DFT results

Within HSE06+D3(BJ), Ti4ZrS5Se5 (P3m1) (on the lattice of Hf4ZrS5Se5) is found to have a calculated lowest direct band-gap energy E_dir of 0.379 eV.

rhombohedral CsF3 (caesium trifluoride) (R-3m, No. 166) was studied in HSE06, where its calculated lowest direct band-gap energy E_dir equals 4.458 eV.

trigonal MgCd3S3Se (P3m1, No. 156) (P = 1 GPa) was studied in SCAN, where its calculated lowest direct band-gap energy E_dir equals 1.494 eV.

Within PBEsol, tetragonal ordered In0.2Ga0.8As (I-4m2, No. 119) (remark: doubtful: the gap is so narrow that the bands may be crossed or inverted) is found to have a calculated lowest direct band-gap energy E_dir of 0.141 eV. Measurements on In0.2Ga0.8As (alloy, F-43m) find a band gap of 1.13 eV (film, 300 K, direct; epitaxial single crystal on (100) GaAs, n = 1e17-1e18 cm-3, electroreflectance).

rhombohedral KMg2Cd2P3 (R-3m, No. 166) was studied in PBEsol+D3(BJ), where its calculated lowest direct band-gap energy E_dir equals 0.756 eV.

orthorhombic AgTlTe (Pnma, No. 62) ((001) plane strained biaxially by +1.6%) was studied in PBE0, where its calculated lowest direct band-gap energy E_dir equals 1.775 eV.

Within PBEsol, rhombohedral Rb4ZnAs2 (R-3m, No. 166) is found to have a calculated lowest direct band-gap energy E_dir of 0.747 eV.

Within HSE06, tetragonal ordered Cs0.5Li0.5Cl (P4/nmm, No. 129) is found to have a calculated lowest direct band-gap energy E_dir of 6.646 eV.

Within r2SCAN, rhombohedral ordered Ge0.5Si0.5C (R3m, No. 160) (uniaxially strained by +1% along [0001], zero transverse strain) is found to have a calculated lowest direct band-gap energy E_dir of 2.341 eV.

ferroelectric orthorhombic hafnium dioxide (uniaxially strained by -3% along [010], zero transverse strain) was studied in DD-RSH-CAM, where its calculated lowest direct band-gap energy E_dir equals 7.202 eV. When unstrained HfO2 (monoclinic, P21/c) is measured, the smallest direct gap is 5.61 eV (powder, 300 K, diffuse reflectance).

rhombohedral Ga4AlSb2As3 (R3m, No. 160) was studied in HSE06, where its calculated lowest direct band-gap energy E_dir equals 0.213 eV.

orthorhombic SiCl3Br (Pmn2_1, No. 31) was studied in B3LYP, where its calculated lowest direct band-gap energy E_dir equals 6.676 eV.

Ga3AlBP5 (Imm2) was studied in HSE06, where its calculated lowest direct band-gap energy E_dir equals 1.470 eV.

ScInAl2N4 (C2/m) was studied in TPSSh, where its calculated lowest direct band-gap energy E_dir equals 2.883 eV.

Within HSE06, rhombohedral ZrSn3S7Se (R3m, No. 160) (fixed TiSn3S7Se cell) is found to have a calculated lowest direct band-gap energy E_dir of 1.363 eV.

Within DD-r²SCANH, InAl4P3As2 (Imm2) (-3.6% biaxial strain in the (001) plane, other dimensions held) is found to have a calculated lowest direct band-gap energy E_dir of 2.543 eV.

Within HISS+SOC, monoclinic Cu2HgSnSe3Te (Cm, No. 8) ((010) plane strained biaxially by -0.5%) (remark: doubtful) is found to have a calculated lowest direct band-gap energy E_dir of 0.490 eV.

orthorhombic CuInSTe (I2_12_12_1, No. 24) was studied in HSE06, where its calculated lowest direct band-gap energy E_dir equals 0.796 eV.

Within HSE06, tetragonal Ba3PtO4 (I4/mmm, No. 139) (+1% biaxial strain parallel to (001), zero out-of-plane strain) is found to have a calculated lowest direct band-gap energy E_dir of 3.075 eV, a strain energy Es of 3.620 meV atom⁻¹ and an average in-plane stress (σxx + σyy)/2 (tensile > 0) of 3.116 GPa.

Within GLLB-SC, chalcopyrite-type CuPN2 (uniaxially strained by +1.5% along [110]) is found to have a calculated lowest direct band-gap energy E_dir of 4.195 eV.

Within HSE12, Sc2SSe2 (Immm) (at 3 GPa) is found to have a calculated lowest direct band-gap energy E_dir of 2.065 eV.

Pb2Sb2O4BrCl (Amm2) (+1.6% uniaxial strain along [001]) was studied in HSE06, where its calculated lowest direct band-gap energy E_dir equals 2.903 eV.

Y3Sc2Al2N7 (R-3m) was studied in EV93, where its calculated lowest direct band-gap energy E_dir equals 1.087 eV.

tetragonal GaBP2 (P-4m2, No. 115) (P = 2 GPa) was studied in r²SCAN+rVV10, where its calculated lowest direct band-gap energy E_dir equals 0.927 eV.